HSE06 hybrid DFT predicts that AlTa4S8 (space group #160) has a calculated least direct gap of 0.63 eV.
r2SCAN meta-GGA gives Ti2B16ON16(BO3)2 (space group P-3) a calculated least direct gap of 2.60 eV.
HSE06 hybrid DFT gives Cu2WO4 (space group #60) a calculated least direct gap of 3.01 eV. Experiment gives Cu2WO4 (P1) a band gap of 1.97 eV (powder, diffuse reflectance).
HSE06 hybrid DFT predicts that Mg9Ni6Ga4O21 (space group #2) has a calculated least direct gap of 4.73 eV, a density of 5.16 g/cm³ and an energy above competing phases of 50 meV/atom.
HSE06 hybrid DFT predicts that Li2ZrO3 (space group #12) has a calculated least direct gap of 5.85 eV and a calculated band gap with spin-orbit coupling of 5.78 eV. Measurements on Li2ZrO3 (C2/c) find a smallest direct gap of 5.5 eV (powder, UV-vis diffuse reflectance).
HSE06 hybrid DFT predicts that pyrochlore Sm2Ge2O7 (remark: 4f levels left out) has a calculated least direct gap of 4.84 eV.
HSE06 hybrid DFT gives ordered CdTe0.5S0.5 (space group #160) a calculated least direct gap of 0.88 eV and a calculated band gap with spin-orbit coupling of 0.59 eV.
HSE06 hybrid DFT gives cubic pyrochlore Ca2Nb2O7 a calculated least direct gap of 2.93 eV.
HSE06 hybrid DFT predicts that tetrahedral LiFeO2 has a calculated least direct gap of 4.75 eV and a density of 3.56 g/cm³. As measured, LiFeO2 (cubic, Fm-3m) has a density of 4.368 g/cm³ (single crystal).
HSE06 hybrid DFT gives BiInS (space group #12) a calculated least direct gap of 0.79 eV.
HSE06 hybrid DFT predicts that Ba2Sr(O2)3 (space group #12) has a calculated least direct gap of 3.96 eV and a calculated band gap with spin-orbit coupling of 3.95 eV.
HSE06 hybrid DFT gives HfGeO4 (space group I41/a) a calculated least direct gap of 6.40 eV, a calculated band gap with spin-orbit coupling of 6.22 eV, a density of 8.46 g/cm³ and an energy above competing phases of -17 meV/atom.
HSE06 hybrid DFT gives Cs3ScBr6 (space group R-3c) a calculated least direct gap of 4.74 eV and a calculated band gap with spin-orbit coupling of 4.63 eV.
HSE06 hybrid DFT predicts that Ca2Ge3O8 (space group #167) has a calculated least direct gap of 3.20 eV.
HSE06 hybrid DFT predicts that Cu3Nb7O19 (space group #176) has a calculated least direct gap of 1.87 eV and a calculated band gap with spin-orbit coupling of 1.69 eV.
HSE06 hybrid DFT predicts that ordered Tl4Al2SiTe1.5Se5.5 (space group #1) has a calculated least direct gap of 1.97 eV and a calculated band gap with spin-orbit coupling of 1.61 eV.
HSE06 hybrid DFT predicts that NaCaSbO4 (space group #91) has a calculated least direct gap of 4.47 eV and a calculated band gap with spin-orbit coupling of 4.48 eV.
r2SCAN meta-GGA predicts that NaNbO3 (space group #13) has a calculated least direct gap of 4.32 eV. Experimentally, NaNbO3 (Pbcm) has a smallest direct gap of 4.45 eV (295 K, spectroscopic ellipsometry).
HSE06 hybrid DFT gives Li6TeS2 (space group #151) a calculated least direct gap of 3.56 eV, a calculated band gap with spin-orbit coupling of 3.35 eV, a density of 2.45 g/cm³ and an energy above competing phases of 36 meV/atom.
r2SCAN meta-GGA predicts that TlBiTiO4 (space group #14) has a calculated least direct gap of 3.09 eV.
HSE06 hybrid DFT gives KBiO3 (space group #182) a calculated least direct gap of 2.83 eV, a calculated band gap with spin-orbit coupling of 2.80 eV, a density of 5.73 g/cm³ and an energy above competing phases of 7 meV/atom. Experiment gives KBiO3 (phase not stated) a band gap of 2.04 eV.
HSE06 hybrid DFT predicts that Sr2GeO4 (space group #139) has a calculated least direct gap of 5.01 eV and a calculated band gap with spin-orbit coupling of 4.59 eV.
HSE06 hybrid DFT predicts that TlIn2AlS4 (space group C2/c) has a calculated least direct gap of 2.24 eV and a calculated band gap with spin-orbit coupling of 2.07 eV.
HSE06 hybrid DFT gives As2P9 (space group C2/c) a calculated least direct gap of 1.93 eV and a calculated band gap with spin-orbit coupling of 1.93 eV.